Simulation summary

[HISS] LaAg2In (Fm-3m): atomic volume = 23.6 Å³/atom [measured: volume 22.90 Å³/atom (diffraction)]
[PBEsol] NiPd4 (I4/mmm, no. 139): atomic volume = 13.8 Å³/atom
[PBEsol] Ag2K2S4Th (C2/m, no. 12), -0.8% axial strain in the [100] direction: atomic volume = 24.2 Å³/atom
[LDA] PbTa2 (I4/mmm, no. 139), biaxially strained by -2.4% in the (110) plane: atomic volume = 18.5 Å³/atom
[PBEsol+D3(BJ)] S2SeTe2Zn5 (Cm, no. 8): atomic volume = 22.9 Å³/atom
[LDA+SOC] Ta2TiW (Fm-3m, no. 225): atomic volume = 16.3 Å³/atom
[MACE-MPA-0 (machine-learned potential)] chalcopyrite AgGaTe2, -1.5% axial strain in the [110] direction: atomic volume = 31.6 Å³/atom [measured: unstrained AgGaTe2 (I-42d): volume 29.51 Å³/atom (diffraction)]
[PET-OMat-S (machine-learned potential)] LiNaS2Zn (P3m1, no. 156): atomic volume = 18.7 Å³/atom